Calculated properties

[DFT-PBEsol] rhombohedral Si3C (space group R3m, rhombohedral), -3% [0001] uniaxial strain, lateral dimensions fixed: density of states within about 0.2 eV of the Fermi level = 0.210 states/eV per atom, mean Fermi velocity = 7.995 10⁵ m/s
[DFT (LDA)] monoclinic V2O5 (vanadium pentoxide) (space group C2/m, monoclinic): theoretical band gap = 1.39 eV; vs observed: V2O5 (Pmmn): band gap = 2.23 eV
[DFT-PBE] Ni2GaAl (space group P4/mmm), +1% biaxial strain in the (110) plane: volume = 12.3 Å³/atom
[B3LYP] tetragonal ScNbO4 (scandium niobate) (space group P-4m2, tetragonal), lattice parameters set to YNbO4 values: theoretical band gap = 3.59 eV; vs observed: unstrained ScNbO4 (monoclinic wolframite-type, P2/c): band gap = 4.8 eV (powder, UV-vis diffuse reflectance)
[DFT (LDA)] trigonal ZrTi2S6 (space group P-3m1, trigonal): formation energy = -1.64 eV/atom
[Tersoff (force field)] 24R-SiC (space group R3m), +1.5% biaxial strain in the (0001) plane: volume = 10.6 Å³/atom; vs observed: unstrained SiC (24-layer polytype, R3m): volume = 10.37 Å³/atom (diffraction)
[HSE06@PBE] monoclinic SiO2 (silica) (space group C2/c, monoclinic), uniaxial strain ε = -2.25% along [100]: theoretical smallest direct gap = 7.656 eV; vs observed: unstrained SiO2 (P42/mnm): optical gap = 8.75 eV (single crystal, 290 K, optical absorption threshold)
[DFT-PBEsol] tetragonal PdCo2 (space group I4/mcm, tetragonal), lattice parameters set to Co2Cu values: density of states within about 0.2 eV of the Fermi level = 1.127 states/eV per atom, spin polarisation near the Fermi level = -67.35 %, largest spin moment on one atom = 1.753 μB
[DFT (LDA)] tetragonal SnOS (space group P4/nmm, tetragonal): formation energy = -0.78 eV/atom
[DFT-HSE06] tetragonal CuInO2 (copper indium oxide) (space group P4mm, tetragonal): theoretical band gap = 0.00 eV
[DFT-PBEsol] orthorhombic Ni5CoOsMn (space group Pmm2, orthorhombic): net magnetic moment = 0.76 μB/atom
[DFT-PBEsol] trigonal AlGa2SbAs2 (space group P3m1, trigonal), uniaxial strain ε = -3% along [11-20]: energy relative to the unstrained cell = 6.421 meV/atom, uniaxial stress, positive in tension = -2.854 GPa
[DFT-PBE] Fe2CoPd (space group R3m): density = 8.984 g/cm³, mean distance to the nearest neighbour = 2.506 Å, lattice constant a = 2.683 Å, lattice constant c = 24.65 Å, mean distance from the Pd site to its 12 nearest neighbours = 2.677 Å
[DFT-r2SCAN] BaHfS3 (space group P63/mmc): theoretical smallest direct gap = 0.477 eV
[DFT (LDA)] trigonal tellurium (space group P3121, trigonal): volume = 32.1 Å³/atom; vs observed: volume = 33.77 Å³/atom (diffraction)
[DFT-PBEsol] monoclinic ordered Ta0.5Nb0.5W (space group P2/m, monoclinic) (remark: without LO-TO splitting): highest zone-center phonon frequency = 249 cm-1
[DFT (LDA)] monoclinic ordered SnS0.75Se1.25 (space group Cm, monoclinic) (remark: doubtful): mean electron effective mass = 0.25 m_e
[PET-MAD-S 1.6 (machine-learned potential)] beta-tin nitride, uniaxial strain ε = +3% along [0001]: volume = 17.0 Å³/atom
[optB86b-vdW] Mn3SnC (space group Pm-3m): formation energy = -0.09 eV/atom
[DFT-PBEsol] L21 Ni2MnSi: density = 7.497 g/cm³, mean distance to the nearest neighbour = 2.434 Å, lattice constant a = 5.621 Å, mean distance from the Mn site to its 8 nearest neighbours = 2.434 Å
[r2SCAN+rVV10] Be (space group P63/mmc), at 16 GPa: density of states within about 0.2 eV of the Fermi level = 0.051 states/eV per atom, Drude plasma energy (mean over directions) = 6.135 eV, Drude plasma energy (in the basal plane) = 6.591 eV, Drude plasma energy (along c) = 5.104 eV, resistivity times mean free path, ρλ (mean over directions) = 18.03 10⁻¹⁶ Ω m², resistivity times mean free path, ρλ (in the basal plane) = 15.96 10⁻¹⁶ Ω m²
[DFT-PBE] trigonal AlAuSe2 (space group P3m1, trigonal): formation energy = -0.33 eV/atom
[DFT-PBEsol] rhombohedral MnInCl3 (space group R3m, rhombohedral) (remark: not the ground state): density = 3.740 g/cm³, mean distance to the nearest neighbour = 2.586 Å, lattice constant a = 7.002 Å, lattice constant c = 8.660 Å, mean distance from the Cl site to its 2 nearest neighbours = 2.486 Å
[SevenNet-0 (machine-learned potential)] orthorhombic Ti2LaKO6 (space group Amm2, orthorhombic): volume = 12.3 Å³/atom